DFT results

Within GGA-PBEsol, a neodymium oxybromide(100) slab (P4/nmm, tetragonal) (film 4.0 angstroms in thickness) is found to have a conduction band minimum below the vacuum level of 4.61 eV.

a Ta3Au2(001) slab (I4/mmm, tetragonal) (film 15.2 angstroms in thickness) was studied in LDA (remark: doubtful: it includes the strain energy of another functional's geometry), where its surface energy γ equals 2.07 J/m2.

Sc2Zr2Se3S3 (Pm, monoclinic) was studied in AM05, where its DOS within ~0.4 eV of E_F equals 0.308 states/eV per atom.

Within SevenNet-0 (machine-learned potential), Cu2HgSnS4 (Pmn21, orthorhombic) is found to have a formation energy from the elements of -0.30 eV per atom.

an In6Ga2Bi(010) slab (C2/m, monoclinic) (film 9.4 angstroms in thickness) was studied in HISS, where its theoretical band-gap energy equals 0.00 eV.

a Zr4Al(110) slab (I4/m, tetragonal) (film 19.8 angstroms in thickness) was studied in MACE-MPA-0 (machine-learned potential), where its surface energy γ equals 1.84 J/m2.

a RuRhAlSi(110) slab (F-43m, cubic) (film 4.2 angstroms in thickness) was studied in LDA (remark: doubtful: it includes the strain energy of another functional's geometry), where its surface energy γ equals 2.21 J/m2.

Within r²SCAN, a Cd atom occupying a Ga lattice site (Cd_{Ga}) (next to 3 As and 1 P) in Ga3Al2P2As3 (C2, monoclinic) (1/9 substitution) is found to have a cell length a of 12.55 angstrom, a lattice parameter b of 5.591 angstrom, a lattice constant c of 8.883 angstrom, a doped-site bond distance d_avg, averaged over the 4 nearest neighbours of 2.575 angstrom and a change in cell volume per atom of 1.349 %.

A C atom occupying a Ge lattice site (C_{Ge}) in GeSi5 (Amm2, orthorhombic) (1/12 substitution) was studied in M06-SX, where its theoretical largest spacing between adjacent energy levels near the Fermi level equals 0.837 eV and its theoretical HOMO-LUMO gap equals 0.837 eV.

As substituting for Te (site 1 of 3) in MgTe (R3m) (1 in 21) was studied in r2SCAN+D3(BJ) (remark: doubtful: it includes the strain energy of another functional's geometry), where its ΔE_sub equals 2.28 eV.

Within TASK, a NaLiTe(100) slab (Pnma, orthorhombic) (film 11.4 angstroms in thickness) is found to have a conduction band minimum below the vacuum level of 1.90 eV.

Within r²SCAN, a neutral Hf vacancy defect (Vac_{Hf}) in HfPt7 (C2/m, monoclinic) (32 atoms per supercell) is found to have an average nearest-neighbor outward relaxation at the defect site of -0.043 angstrom and a maximum change in position of a host atom of 0.060 angstrom.

ThSe2Cl2 (C2/m, monoclinic) was studied in PET-MAD-S 1.6+D3(BJ) (machine-learned potential), where its G_Hill equals 9.65 GPa, its Hill-averaged Young's modulus equals 24.62 GPa and its Hill-averaged Poisson ratio equals 0.276.

A two-dimensional crystal of scandium bromide (R-3, rhombohedral) (thickness of 3 layers) was studied in LDA, where its valence band maximum below the vacuum level equals 7.52 eV.

Within r2SCAN+SOC, a neutral Au vacancy defect (Vac_{Au}) (site 4 of 4) in Au4CuInSn6 (R3, rhombohedral) (vs. pure elements, 24 atoms/cell) (remark: doubtful: it includes the strain energy of another functional's geometry) is found to have a formation energy of 0.69 eV.

Within r²SCAN, a neutral N vacancy defect (Va_{N}) (next to 3 Mo and 3 V) in TiV2MoN4 (P3m1, trigonal) (32 atoms per supercell) is found to have a DOS within ~0.4 eV of E_F of 0.499 states/eV per atom.

Within HSE06, W substituting for La in rhombohedral LaGaO3 (R-3c) (1 in 6) is found to have a theoretical largest spacing between adjacent energy levels near the Fermi level of 2.184 eV, a theoretical HOMO-LUMO gap of 2.148 eV, a total magnetic moment per cell of 3 μB and a largest local magnetic moment (spin contribution) of 1.756 μB. In experiments on undoped LaGaO3 (orthorhombic perovskite, Pnma), the band gap is 4.4 eV.

Within SevenNet-l3i5 (machine-learned potential), Pt2AuSn6 (P-31m, trigonal) is found to have a bulk modulus B of 75 GPa.

Within PBEsol+D3(BJ), a two-dimensional crystal of In2SeS (Imm2, orthorhombic) (layer count 1) (remark: doubtful: it includes the strain energy of another functional's geometry) is found to have a formation energy from the elements of -0.43 eV per atom.

Within LDA, anti-K2NiF4-type K4OBr2 is found to have a volume of 28.5 Å³/atom. In the lab, it shows a volume of 31.25 Å³/atom (diffraction).

Within MGGAC, Ag2SiTe3 (Cmc21) is found to have a directionally averaged hole effective mass (harmonic mean) of 0.596 mₑ.

Within r2SCAN+SOC, a Ge atom occupying an Al lattice site (Ge_{Al}) in Pt2PdAl (Fmmm, orthorhombic) (1/8 substitution) (remark: doubtful: it includes the strain energy of another functional's geometry) is found to have a ΔE_sub of 1.36 eV.

Within r²SCAN, a Sb atom occupying a P lattice site (Sb_{P}) in wurtzite boron phosphide (1/36 substitution) is found to have a cell length a of 3.205 angstrom, a lattice constant c of 5.318 angstrom, a doped-site bond distance d_avg, averaged over the 4 nearest neighbours of 2.160 angstrom and a change in cell volume per atom of 1.320 %.

Within HSE12, a NiAs-type aluminum phosphide(10-10) slab (film 15.5 angstroms in thickness) is found to have a theoretical band-gap energy of 0.00 eV. When bulk AlP (phase not stated) is measured, the band gap is 2.45 eV (approximate).

A Cd atom occupying an In lattice site (Cd_{In}) (site 2 of 2) in CaIn2SnTe4 (P2/m, monoclinic) (1/8 substitution) was studied in BEEF-vdW, where its DOS within ~0.4 eV of E_F equals 0.431 states/eV per atom.

Within r²SCAN, neutral La on the Y site (La_{Y}) (site 1 of 2) in LaY3As4 (Cmmm, orthorhombic) (32 atoms per supercell) is found to have a DOS within ~0.4 eV of E_F of 0.086 states/eV per atom.

Within r²SCAN, Heusler NdCu2In is found to have a volume of 19.3 Å³/atom. When it is measured, the volume is 19.19 Å³/atom (diffraction).

Within HSE12, SiGe3C4 (Amm2, orthorhombic) is found to have a directionally averaged hole effective mass (harmonic mean) of 0.744 mₑ.

Within HSE06, a K2CdCl4(100) slab (C2/m, monoclinic) (film 11.5 angstroms in thickness) is found to have a theoretical band-gap energy of 5.08 eV.

Within LDA, antimony sulfobromide (C2/m, monoclinic) is found to have a theoretical largest spacing between adjacent energy levels near the Fermi level of 1.272 eV and a theoretical HOMO-LUMO gap of 1.272 eV. Measurements on SbSBr (Pnma) find an optical gap of 2.2 eV (approximate, light absorption).

Within LDA, a neutral Pt vacancy defect (Vac_{Pt}) (next to 1 Ca, 4 Pt, 3 Sn and 3 Y) in CaYPt4Sn2 (P-6m2, hexagonal) (32 atoms per supercell) is found to have a DOS within ~0.4 eV of E_F of 0.503 states/eV per atom.

MoMnIrSi (F-43m, cubic) was studied in r2SCAN+rVV10 (remark: doubtful: it includes the strain energy of another functional's geometry), where its formation energy from the elements equals -0.47 eV per atom.